DFT results

As measured, CsPbI3 (Pnma) has a bulk modulus of 14 GPa (powder, synchrotron XRD in a diamond anvil cell). α-CsPbI₃ was studied in PBEsol, where its bulk modulus equals 17 GPa.
Rb2Fe3O4 [C2/c] was studied in PBE+U, where its mean atomic volume equals 16.5 Å³ per atom.
tetragonal Sr₂IrVO₆ [I4/m, tetragonal] (+1% biaxial strain in the (110) plane) was studied in PET-OMAD-S+D3(BJ) (machine-learned potential), where its mean atomic volume equals 11.5 Å³ per atom.
In experiments on NbZn3 (Pm-3m), the volume is 15.22 Å³/atom (diffraction). Within r2SCAN, L12 NbZn₃ is found to have a mean atomic volume of 14.9 Å³ per atom.
Within PBE, NiAgAl2 [R3m] (-3% biaxial strain in the (0001) plane) (remark: doubtful) is found to have an energy relative to the unstrained structure of 18.78 meV/atom.
monoclinic ZrPt₃Si₃Ge [Pm, monoclinic] (at 8 GPa) was studied in PBEsol, where its lattice parameter a equals 5.553 Å, its lattice constant b equals 3.802 Å, its lattice parameter c equals 5.805 Å, its ρ equals 11.52 g/cm^3, its mean nearest-neighbor separation equals 2.463 Å and its shortest Ge–neighbor distance in the first coordination shell equals 2.443 Å.
In the lab, Zn0.8Mg0.2O (alloy, wurtzite, P63mc) shows an optical gap of 3.75 eV (film, 300 K, nominal composition, Mg fraction 0.1725 by EDX, Tauc plot of absorption). Within LDA, tetragonal MgZn₄O₅ [I4̄m2, tetragonal] (-1.5% uniaxial strain along [001]) is found to have a calculated band-gap energy of 1.06 eV.
Within PBE, Ni2FeCo [Pmm2] is found to have an electronic DOS in a window of about ±0.2 eV centered on the Fermi energy of 0.933 states/eV per atom, an average v_F of 2.760 10⁵ m/s, a spin polarization P close to the Fermi level of -65.47 %, a highest spin magnetic moment among all atomic sites of 2.602 Bohr magnetons, a directionally averaged bare plasma frequency of 5.613 eV and a direction-averaged ρλ of 7.571 10⁻¹⁶ Ω m².
Within HSE06, a free-standing 2D crystal of FeSe (remark: doubtful: this k-mesh is coarse for a metal) is found to have a workfunction of 4.48 eV.
When Ni (Fm-3m) is measured, the shear modulus is 76 GPa (typical value), the Young's modulus is 214 GPa (fcc) and the C11 is 250 GPa (298 K). Within LDA, fcc Ni is found to have an electronic DOS in a window of about ±0.2 eV centered on the Fermi energy of 1.630 states/eV per atom, an average v_F of 2.924 10⁵ m/s, a spin polarization P close to the Fermi level of -78.52 %, a G_VRH of 120.1 GPa, an E_Hill of 313.1 GPa and a C11 of 363.4 GPa.
Within PBE, monoclinic GeSiN₂O [Cm, monoclinic] (+3% uniaxial strain along [010]) is found to have a hole effective mass (harmonic mean over directions) of 2.436 m_e and a uniaxial tensile stress (negative in compression) of 6.213 GPa.
trigonal Ga₃AsSb₂ [P3m1, trigonal] (+3% biaxial strain in the (0001) plane, other dimensions held) was studied in r2SCAN (remark: doubtful: the gap is so narrow that the bands may be crossed or inverted), where its calculated band-gap energy equals 0.03 eV.
When RbAu (Pm-3m) is measured, the volume is 34.41 Å³/atom (293 K, diffraction). cubic RbAu [Pm3̄m, cubic] was studied in RPBE, where its mean atomic volume equals 42.6 Å³ per atom.
Within PET-OMAD-S+D3(BJ) (machine-learned potential), trigonal In₄TeSeS₂ [P3m1, trigonal] is found to have a G_VRH of 13.12 GPa, an E_Hill of 34.96 GPa, a C11 of 65.28 GPa, a C12 of 27.82 GPa, a C13 of 20.52 GPa and a C33 of 49.89 GPa.
In experiments on unstrained PbSnO3 (Fd-3m), the band gap is 2.8 eV (powder, UV-vis diffuse reflectance). Within r2SCAN+rVV10, orthorhombic PbSnO₃ [Amm2, orthorhombic] (+0.75% biaxial strain in the (010) plane) is found to have a calculated minimum direct band gap of 2.397 eV.
Within r2SCAN, Cd3Se2Te [P3m1] (+1% biaxial strain in the (0001) plane) is found to have a mean atomic volume of 31.2 Å³ per atom.
Within HSE06, trigonal W₂SSe₃ [P3m1, trigonal] is found to have a calculated band-gap energy of 1.39 eV.
Within PBE, monoclinic InAl₅P₆ [Cm, monoclinic] is found to have a calculated minimum direct band gap of 1.865 eV.
NbMn2Al [Fm-3m] (on the lattice of VMn2Al) was studied in PBE, where its magnetization M equals 0.49 Bohr magnetons per atom.
tetragonal ZrHfC₂ [P4/mmm, tetragonal] was studied in r2SCAN, where its calculated band-gap energy equals 0.00 eV.
Within r2SCAN, tetragonal HfTa₃O₈ [P4̄m2, tetragonal] (on the lattice of HfZr3O8) is found to have a calculated band-gap energy of 0.00 eV.
CuAu-ordered InGaSb₂ [P4̄m2, tetragonal] was studied in PBE, where its bulk modulus equals 40 GPa.
Within PET-MAD-S 1.6 (machine-learned potential), monoclinic HfZrO₄ [P2₁/m, monoclinic] (-1% biaxial strain in the (010) plane) is found to have an energy relative to the unstrained structure of 2.172 meV/atom and an average in-plane stress (tensile positive) of -3.200 GPa.
Ta3Ru2 [P4/mmm] (+1% biaxial strain in the (100) plane, other dimensions held) was studied in PET-MAD-S 1.6 (machine-learned potential), where its energy relative to the unstrained structure equals 4.151 meV/atom and its average in-plane stress (tensile positive) equals 4.031 GPa.